Cd3S2Te2Zn (Pmm2, orthorhombic); HSE06 hybrid DFT; calculated E_g (direct): 1.509 eV
Ga3InS4 (R3m, rhombohedral), 4 GPa; HSE06+D3(BJ); calculated E_g (direct): 2.319 eV
Cu2O3Zr (P21/m, monoclinic); DFT-LDA; calculated E_g (direct): 1.305 eV
CdMgTe6Zn4 (Cm, monoclinic); mBJ; calculated E_g (direct): 2.362 eV
LaLuO3 (Pnma, orthorhombic); HSE06 hybrid DFT; calculated E_g (direct): 6.399 eV [lab value: optical gap 5.6 eV (at an unstated temperature, on a single crystal)]
Al3Cd2GaSe8 (C2, monoclinic); mBEEF; calculated E_g (direct): 2.710 eV
CO2 phase I, 1.5 GPa; HSE06+D3; calculated E_g (direct): 8.727 eV
AlRhRuTi (F-43m, cubic), (110) plane strained biaxially by -1.2%; HSE06 hybrid DFT (remark: doubtful); calculated E_g (direct): 0.462 eV
GeInLiSe4 (I-4, tetragonal); HSE06 hybrid DFT; calculated E_g (direct): 2.566 eV; directionally averaged hole effective mass (harmonic mean): 0.493 mₑ
F5GaMg (C2/c, monoclinic); revM06; calculated E_g (direct): 10.21 eV
C8H6I4 (P-1, triclinic), 6 GPa; DFT-LDA; calculated E_g (direct): 2.023 eV
AsKSn (P63mc, hexagonal); GW (G0W0@PBE); calculated E_g (direct): 0.565 eV
K2Li2HfTe4 (C2/m); r2SCAN meta-GGA; calculated E_g (direct): 0.741 eV
Mg3Se3Te4Zn4 (R3m, rhombohedral); HSE06 hybrid DFT; calculated E_g (direct): 1.492 eV
Hf2ZrTiO8 (P-42m), +0.5% biaxial strain in the (001) plane; r2SCAN meta-GGA; calculated E_g (direct): 3.884 eV
C6H3Cl2NO2 (P21/m, monoclinic), 6 GPa; PBEsol+D3; calculated E_g (direct): 1.946 eV
Sr3SiO (Pnma), +2.25% shear strain between [100] and [010]; HSE06 hybrid DFT; calculated E_g (direct): 0.838 eV [lab value: unstrained Sr3SiO (Pnma): band gap 0.84 eV (powder, diffuse reflectance)]
Cs3Se3TaTe (Cmc21, orthorhombic); HSE06 hybrid DFT; calculated E_g (direct): 2.877 eV
Br6C2Zn (P21/c, monoclinic), 2 GPa; M06-SX; calculated E_g (direct): 3.977 eV
4H-GaSe, -1.2% [1-100] uniaxial strain; HSE06+D3; calculated E_g (direct): 2.038 eV; E(ε) − E(0): 0.752 meV atom⁻¹; longitudinal stress in uniaxial tension (+) or compression (−): -1.136 GPa [lab value: GaSe (P63mc): band gap 2.3 eV (film, 3 layers, 77 K, scanning tunnelling spectroscopy)]
AlCl6Fr2K (Fm-3m, cubic); DFT-LDA; calculated E_g (direct): 4.156 eV
Sn2GeZnSe4 (Pm); HSE06 hybrid DFT; calculated E_g (direct): 0.682 eV; directionally averaged hole effective mass (harmonic mean): 0.452 mₑ
cubic O2Sn (Pa-3, cubic), under +2.25% shear between [110] and [001]; GW (G0W0@r2SCAN); calculated E_g (direct): 2.677 eV [lab value: unstrained O2Sn (P42/mnm): band gap 3.6 eV (bulk)]
As2K2Sn (Ibam, orthorhombic), +0.8% [010] uniaxial strain; HSE06 hybrid DFT; calculated E_g (direct): 1.800 eV; E(ε) − E(0): 0.146 meV atom⁻¹; longitudinal stress in uniaxial tension (+) or compression (−): 0.186 GPa